Calculated properties

Experimentally, AlPO4 (Cmcm) has a bulk modulus of 118 GPa.
Q: What does r²SCAN give for AlPO4 in Cmcm?
A: The bulk elastic modulus is 135 GPa.

Q: What does GGA-PBE give for IrSc3C4 in Immm?
A: The bulk elastic modulus is 189 GPa.

Task: estimate the r²SCAN result for Ti2CdO5 in Cmcm.
Answer: bulk elastic modulus 173 GPa

Task: estimate the r²SCAN result for Sn2Mg6Ge in P-3m1.
Answer: bulk elastic modulus 49 GPa

Q: What does r²SCAN give for W3GeSi5 in I4mm?
A: The bulk elastic modulus is 226 GPa.

Q: What does r²SCAN give for BeZr2SiS in P-6m2?
A: The bulk elastic modulus is 138 GPa.

Q: What does r²SCAN+U give for Cu2NiMnO4 in P2/m?
A: The bulk elastic modulus is 158 GPa.

Q: What does r²SCAN give for Mn2Zr7Te2 in Imm2?
A: The bulk elastic modulus is 96 GPa.

Experiment gives Pt (fcc, Fm-3m) a bulk modulus of 276 GPa (298 K, annealed).
Q: What does r²SCAN give for Pt (NM calculation)?
A: The bulk elastic modulus is 272 GPa.

Q: What does r²SCAN give for WYbBa2O6 in Fm-3m?
A: The bulk elastic modulus is 137 GPa.

Task: estimate the r²SCAN result for Tc2MnB3 in Pnma.
Answer: bulk elastic modulus 288 GPa

Q: What does r²SCAN+rVV10 give for Tm2TeO6 in P321?
A: The bulk elastic modulus is 146 GPa.